Calculated properties

Calculations on wolframite-type scandium orthoniobate (P2/c, no. 13) (+2% biaxial strain in the (001) plane) with r²SCAN0 yield a calculated band-gap energy of 6.2 eV. Experiment gives ScNbO4 (P2/c) an optical gap of 4.8 eV (from a fit with excitons, not a Tauc plot, at room temperature, by diffuse reflectance, on a powder).
Calculations on InLaSeS (Pm, no. 6) with PBEsol yield a lowest zone-center optical phonon frequency (negative if imaginary) of 45.86 1/cm.
Calculations on thorianite (thorium(IV) oxide) (-0.75% uniaxial strain along [111]) with PBEsol (remark: without LO-TO splitting) yield a top zone-centre optical mode of 454 1/cm. As measured, ThO2 (Fm-3m) has a highest zone-centre phonon of 466 cm⁻¹ (by Raman spectroscopy, on a single crystal).
With r²SCAN, we obtain for Ga₃IrLa (I4mm, no. 107) a N(E) within ~0.2 eV of EF of 0.540 states/eV per atom.
Calculations on Sn₂Pb₃BeTe₆ (C2/m, no. 12) with PBEsol yield a ΔEf of -0.2 eV/atom.
With HSE06, we obtain for CuSnBi (P63mc) a lowest zone-center optical phonon frequency (negative if imaginary) of 31.19 1/cm.
With PBEsol, we obtain for D1a Ni₄W (-2.4% uniaxial strain along [110]) a mean atomic volume of 11 Å3/atom. As measured, unstrained Ni4W (I4/m) has a volume of 11.67 Å³/atom (diffraction).
With PBEsol, we obtain for Mg₃AsCl₃ (Pm3̄m, no. 221) a Voigt-Reuss-Hill Poisson ratio ν_VRH of 0.231, a polycrystalline longitudinal elastic wave velocity vl of 5.858 km/s, a speed of sound (shear waves, polycrystal) of 3.465 km/s and a θD from the mean sound velocity of 415.5 K.
With rVV10, we obtain for TaNb3Se2 (P4mm) a N(E) within ~0.4 eV of EF of 0.624 states/eV per atom.
Calculations on Sr₃OS₂ (P3̄m1, no. 164) with PBEsol yield a ΔEf of -2.3 eV/atom.
Calculations on PtCo₄Hf (F4̄3m, no. 216) with PBEsol yield a lowest zone-center optical phonon frequency (negative if imaginary) of 119.0 1/cm.
Calculations on SrCaSnO4 (Pmc21) with PBEsol yield a static εr of 13.
Calculations on SnZnLi (F4̄3m, no. 216) with r²SCAN yield a mean atomic volume of 19 Å3/atom.
Calculations on NiRu₅ (P6̄m2, no. 187) (+2.4% uniaxial strain along [1-100]) with r²SCAN yield a lowest zone-center optical phonon frequency (negative if imaginary) of 80.93 1/cm.
With r²SCAN, we obtain for BiHgOTe (C2, no. 5) a calculated density of 9.291 g cm⁻³, an average nearest-neighbor distance of 2.467 Å, a lattice constant a of 5.775 Å, a unit-cell edge length b of 5.749 Å, a lattice parameter c of 12.20 Å and an interaxial angle β in the conventional cell of 102.5 °.
Calculations on AlMo₂ (P3̄m1, no. 164) with HSE06 yield a lowest zone-center optical phonon frequency (negative if imaginary) of 197.6 1/cm.
Calculations on In₂HgSeTe₃ (P1, no. 1) with B1WC yield a calculated lowest direct band-gap energy E_dir of 1.265 eV.
With PBEsol, we obtain for Al₃GaP₂Sb₂ (P4̄m2, no. 115) (+2% uniaxial strain along [001]) (remark: without LO-TO splitting) a top zone-centre optical mode of 399 1/cm.
With PET-OMat-S (machine-learned potential), we obtain for Sn₂AgNi₂ (P3m1, no. 156) a Hill-averaged shear modulus GH of 39.89 GPa, a VRH-averaged elastic modulus E of 106.5 GPa, a stiffness matrix element C11 of 162.7 GPa, a stiffness matrix element C12 of 93.85 GPa, a stiffness matrix element C13 of 70.47 GPa and a stiffness matrix element C33 of 171.2 GPa.
Calculations on C₆Br₄O₆Ru₂ (C2/m, no. 12) (at 2 GPa) with rVV10 (remark: without LO-TO splitting) yield a top zone-centre optical mode of 2093 1/cm.
Calculations on MgZnO2 (P4/mmm) (at 15 GPa) with PBEsol (remark: without LO-TO splitting) yield a top zone-centre optical mode of 559 1/cm.
With r²SCAN, we obtain for A15 SnMo₃ (+1.6% biaxial strain in the (110) plane) a lowest zone-center optical phonon frequency (negative if imaginary) of 96.89 1/cm.
Calculations on wolframite-type gallium orthotantalate with r²SCAN yield a lowest zone-center optical phonon frequency (negative if imaginary) of 116.0 1/cm.
Calculations on MoGeAs (P3212) with r²SCAN+rVV10 yield a calculated band-gap energy of 0.0 eV.
With r²SCAN, we obtain for GaMnGe (P4/nmm, no. 129) (+0.75% shear strain between [110] and [001]) a total magnetic moment per atom of 1.0 μB per atom. Experiment gives unstrained GaMnGe (P4/nmm) a net moment of 0.553 μB/atom (at 4.2 K, from the saturation magnetisation).
Calculations on Al₂PtMo₅ (P4̄m2, no. 115) with r²SCAN+SOC yield a calculated band-gap energy of 0.0 eV.
Calculations on LaLiSTe (R-3m) (+1.5% biaxial strain in the (10-10) plane) with BEEF-vdW yield a lowest zone-center optical phonon frequency (negative if imaginary) of 45.81 1/cm.
Calculations on AlPd₂La (R3̄m, no. 166) with r²SCAN yield a ΔEf of -0.9 eV/atom.
With r²SCAN, we obtain for ordered Sn₀.₅Ge₀.₁₂₅Si₀.₃₇₅ (R3m, no. 160) (+4.5% shear strain between [1-100] and [0001]) (remark: without LO-TO splitting) a top zone-centre optical mode of 449 1/cm.
Calculations on Al₃Ga₃P₂Sb₄ (P3m1, no. 156) (-0.75% uniaxial strain along [11-20]) with HSE06 (remark: doubtful: the k-mesh, or the interpolation on it, may be too coarse) yield an E(ε) − E(0) of 0.588 meV/atom and a longitudinal stress in uniaxial tension (+) or compression (−) of -0.900 GPa.
With PBEsol, we obtain for SnHfO₄ (Cmmm, no. 65) (-4.5% biaxial strain in the (001) plane, other dimensions held) an E(ε) − E(0) of 79.88 meV/atom and a ⟨σ∥⟩ (tension positive) of -25.16 GPa.
With HSE06, we obtain for ordered MgSe₀.₅Te₀.₅ (R3m, no. 160) (-1.2% biaxial strain in the (0001) plane) a calculated band-gap energy of 2.6 eV.